According to RPBE, cubic Mo<sub>3</sub>Ir (#223) (remark: the lattice has imaginary phonons at 295 K in one or more functionals) has a lattice parameter a of 5.0112 Å. When it is measured, a = 4.968 Å (A15).
At the LDA level, polar orthorhombic (Pca2_1) ZrO<sub>2</sub>, Gd on 3.12% of cation sites, Ga on 3.12% of cation sites, compensating O vacancies on 1.56% of O sites (unstressed, disorder represented by a single Zr<sub>30</sub>GdGaO<sub>63</sub> quasirandom cell) (remark: not checked against measurements) shows a lattice parameter a of 5.203 Å, a b of 5.028 Å and a lattice parameter c of 5.047 Å.
According to r2SCAN, orthorhombic YCoAl<sub>2</sub> (#63) (lattice constants a < c < b) has a lattice parameter a of 4.004 Å, a lattice constant b of 10.137 Å and a c of 6.957 Å.
At the r2SCAN level, hexagonal close-packed elemental ruthenium shows a lattice parameter a of 2.7041 Å and a c of 4.2623 Å. When Ru (P63/mmc) is measured, a = 2.71 Å (surface lattice constant of (0001)).
According to PBEsol, Sn-doped SrTiO<sub>3</sub> perovskite (6 Sn replacing Ti per 8 f.u.) (stress-free P21 structure, one SQS configuration, axes of the pseudocubic cell with a ≤ b ≤ c) (remark: not checked against measurements) has a lattice parameter a of 4.003 Å, a lattice constant b of 4.007 Å, a c of 4.012 Å, a V/f.u. of 64.36 Å^3 and a mean bridging-anion bond angle between neighbouring octahedra of 159.2 deg.
According to PBEsol, Y- and F-doped o-HfO<sub>2</sub> (Pca2₁), Y on 6.25% of cation sites and F on 3.12% of anion sites (unstressed, disorder represented by a single Hf<sub>30</sub>Y<sub>2</sub>O<sub>62</sub>F<sub>2</sub> quasirandom cell) (remark: not checked against measurements) has a lattice parameter a of 5.246 Å, a b of 5.036 Å and a lattice parameter c of 5.068 Å.
At the r2SCAN level, cubic Al (aluminium) (#225) (P = 8 GPa, hydrostatic and constant) shows a lattice parameter a of 3.892 Å. In the lab, Al (Fm-3m) at ambient pressure shows a = 4.05 Å.
According to LDA, zinc- and silicon-codoped wurtzite AlN, with 4.17% and 4.17% of cation sites occupied, respectively (unstressed, disorder represented by a single Al<sub>44</sub>Zn<sub>2</sub>Si<sub>2</sub>N<sub>48</sub> quasirandom cell) (remark: not checked against measurements) has a lattice parameter a of 3.085 Å and a lattice parameter c of 4.952 Å.
At the r²SCAN+rVV10 level, Ti-substituted wurtzite Al<sub>0.75</sub>Sc<sub>0.25</sub>N (cation-site fraction 18.8%) with compensating cation vacancies (cation-site fraction 6.25%) (unstressed, disorder represented by a single Al<sub>24</sub>Sc<sub>12</sub>Ti<sub>9</sub>N<sub>48</sub> quasirandom cell) (remark: not checked against measurements) shows a lattice parameter a of 3.327 Å and a lattice parameter c of 4.713 Å.
At the r2SCAN level, wurtzite BeO with Zn on 33.3% of the cation sites (stress-free, one quasi-random Be32Zn16O48 cell) (remark: not checked against measurements) shows a lattice parameter a of 2.873 Å and a lattice parameter c of 4.658 Å.
At the r2SCAN level, safflorite (cobalt diarsenide) (#58) (lattice parameters ordered b > a > c) shows a lattice parameter a of 5.069 Å, a lattice constant b of 5.859 Å and a c of 3.102 Å.
At the PBEsol level, Y- and F-doped o-ZrO<sub>2</sub> (Pca2₁), Y on 3.12% of cation sites and F on 1.56% of anion sites (unstressed, disorder represented by a single Zr<sub>31</sub>YO<sub>63</sub>F quasirandom cell) (remark: not checked against measurements) shows a lattice parameter a of 5.264 Å, a b of 5.060 Å and a lattice parameter c of 5.083 Å.
According to LDA, h-BN-like AlN with 4.17% B substitution on the cation sublattice, layers constrained to be planar (ε<sub>xx</sub> = ε<sub>yy</sub> = +3% referred to the wurtzite phase's (0001) plane, one SQS realization, Al<sub>46</sub>B<sub>2</sub>N<sub>48</sub>) (remark: not checked against measurements) has a lattice parameter a of 3.159 Å and a lattice parameter c of 4.267 Å.
At the LDA level, wurtzite GaN with Y on 33.3% of the cation sites ((0001) film at -3% biaxial strain, one quasi-random Ga32Y16N48 cell) (remark: not checked against measurements) shows a lattice parameter a of 3.266 Å and a lattice parameter c of 5.420 Å.
According to LDA, rock salt Ga0.75Sc0.25N with Lu on 4.17% of the cation sites (stress-free, one quasi-random Ga34Sc12Lu2N48 cell) (remark: not checked against measurements) has a lattice parameter a of 4.279 Å.
At the r2SCAN level, Sr/Zr co-substituted GaN in the layered hexagonal phase, kept flat, with cation-site fractions of 8.33% and 8.33%, respectively (unstressed, disorder represented by a single Ga<sub>40</sub>Sr<sub>4</sub>Zr<sub>4</sub>N<sub>48</sub> quasirandom cell) (remark: not checked against measurements) shows a lattice parameter a of 3.419 Å and a lattice parameter c of 4.799 Å.
According to r²SCAN+rVV10, zinc- and hafnium-codoped wurtzite AlN, with 16.7% and 16.7% of cation sites occupied, respectively ((0001) film, ε<sub>xx</sub> = ε<sub>yy</sub> = +1%, single SQS cell (Al<sub>32</sub>Zn<sub>8</sub>Hf<sub>8</sub>N<sub>48</sub>)) (remark: not checked against measurements) has a lattice parameter a of 3.246 Å and a lattice parameter c of 5.006 Å.
At the r²SCAN+rVV10 level, wurtzite AlN with In on 16.7% of the cation sites ((0001) film at +2% biaxial strain, one quasi-random Al40In8N48 cell) (remark: not checked against measurements) shows a lattice parameter a of 3.235 Å and a lattice parameter c of 5.039 Å.
According to r²SCAN+rVV10, the Ruddlesden-Popper phase Sr<sub>4</sub>Ti<sub>3</sub>O<sub>10</sub> with 1 Sn substituted for Ti in a cell of 2 formula units (C2/m, fully optimized at zero pressure, axes referred to the Ruddlesden-Popper aristotype, a ≤ b) (remark: not checked against measurements) has a lattice parameter a of 3.906 Å, a lattice constant b of 3.906 Å, a c of 28.327 Å, a V/f.u. of 216.08 Å^3 and a mean bridging-anion bond angle between neighbouring octahedra of 173.8 deg.
At the LDA level, La-substituted polar orthorhombic ZrO<sub>2</sub> with La on 6.25% of cation sites and 1.56% of the O sites vacant to compensate it (unstressed, disorder represented by a single Zr<sub>30</sub>La<sub>2</sub>O<sub>63</sub> quasirandom cell) (remark: not checked against measurements) shows a lattice parameter a of 5.239 Å, a b of 5.041 Å and a lattice parameter c of 5.076 Å.
At the r2SCAN level, wurtzite GaN doped with 16.7% Y on the cation sites ((0001) film, ε<sub>xx</sub> = ε<sub>yy</sub> = 0%, single SQS cell (Ga<sub>40</sub>Y<sub>8</sub>N<sub>48</sub>)) (remark: not checked against measurements) shows a lattice parameter a of 3.292 Å and a lattice parameter c of 5.258 Å.
According to HSE06, gallium- and yttrium-codoped wurtzite AlN, with 4.17% and 4.17% of cation sites occupied, respectively (unstressed, disorder represented by a single Al<sub>44</sub>Ga<sub>2</sub>Y<sub>2</sub>N<sub>48</sub> quasirandom cell) (remark: not checked against measurements) has a lattice parameter a of 3.138 Å and a lattice parameter c of 5.006 Å.
At the PBEsol level, Mg/Zr co-substituted AlN in the layered hexagonal phase, kept flat, with cation-site fractions of 16.7% and 16.7%, respectively (unstressed, disorder represented by a single Al<sub>32</sub>Mg<sub>8</sub>Zr<sub>8</sub>N<sub>48</sub> quasirandom cell) (remark: not checked against measurements) shows a lattice parameter a of 3.425 Å and a lattice parameter c of 4.294 Å.
At the PBEsol level, Sn-doped CaTiO<sub>3</sub> perovskite (1 Sn replacing Ti per 8 f.u.) (stress-free, space group P1, pseudocubic axes a ≤ b ≤ c) (remark: not checked against measurements) shows a lattice parameter a of 3.814 Å, a lattice constant b of 3.829 Å, a c of 3.833 Å, a V/f.u. of 55.95 Å^3, a mean bridging-anion bond angle between neighbouring octahedra of 152.5 deg and a maximum deviation of the cell angles from 90° of 1.2 deg.
According to r2SCAN, Ga-substituted polar orthorhombic Hf<sub>0.5</sub>Zr<sub>0.5</sub>O<sub>2</sub> with Ga on 12.5% of cation sites and 3.12% of the O sites vacant to compensate it (unstressed, disorder represented by a single Hf<sub>14</sub>Zr<sub>14</sub>Ga<sub>4</sub>O<sub>62</sub> quasirandom cell) (remark: not checked against measurements) has a lattice parameter a of 5.272 Å, a b of 5.027 Å and a lattice parameter c of 5.075 Å.
At the LDA level, Y-substituted polar orthorhombic Hf<sub>0.5</sub>Zr<sub>0.5</sub>O<sub>2</sub> with Y on 6.25% of cation sites and 1.56% of the O sites vacant to compensate it ((111) film, ε<sub>xx</sub> = ε<sub>yy</sub> = +2%, single SQS cell (Hf<sub>15</sub>Zr<sub>15</sub>Y<sub>2</sub>O<sub>63</sub>)) (remark: not checked against measurements) shows a lattice parameter a of 5.242 Å, a b of 5.055 Å and a lattice parameter c of 5.076 Å.
At the r2SCAN level, cubic LiRhAl<sub>2</sub> (#225) shows a lattice parameter a of 5.9951 Å. Measurements on LiRhAl2 (Fm-3m) find a = 5.977 Å (diffraction).
According to LDA, rutile TiO2 with 1 Sn for Ti in 8 formula units ((001) film at -2% biaxial strain, space group Immm, the ideal rutile cell's axes a ≤ b) (remark: not checked against measurements; functionals give different space groups) has a lattice parameter a of 4.486 Å, a lattice constant b of 4.486 Å, a c of 2.997 Å and a V/f.u. of 30.15 Å^3.
At the PBEsol level, rock salt-type Al<sub>0.75</sub>Sc<sub>0.25</sub>N:La (2.08% of cations) (unstressed, disorder represented by a single Al<sub>35</sub>Sc<sub>12</sub>LaN<sub>48</sub> quasirandom cell) (remark: not checked against measurements) shows a lattice parameter a of 4.209 Å.
According to LDA, an anatase TiO<sub>2</sub> supercell of 12 formula units with 2 Ti replaced by La and 1 O vacancy (most favorable arrangement found, P1 symmetry, no external stress, a ≤ b in the ideal anatase frame) (remark: not checked against measurements; the anatase cell is partly reconstructed) has a lattice parameter a of 3.501 Å, a lattice constant b of 3.620 Å, a c of 11.160 Å, a V/f.u. of 35.03 Å^3 and a maximum deviation of the cell angles from 90° of 5.6 deg.
According to r2SCAN, hexagonal Zr<sub>5</sub>GeSb<sub>3</sub> (#193) has a lattice parameter a of 8.668 Å and a c of 5.866 Å.
At the r²SCAN+rVV10 level, rutile TiO<sub>2</sub> with 2 Al_Ti and 1 V_O per 16-f.u. cell (energetically preferred among sampled configurations, (110) thin film coherent with RuO<sub>2</sub>, Cm structure, axes a ≤ b of the rutile parent cell) (remark: not checked against measurements; the rutile cell can't hold a distortion that may lower it; for one orientation of the dopants) shows a lattice parameter a of 4.478 Å, a lattice constant b of 4.478 Å, a c of 3.106 Å, a V/f.u. of 31.13 Å^3 and a maximum deviation of the cell angles from 90° of 1.4 deg.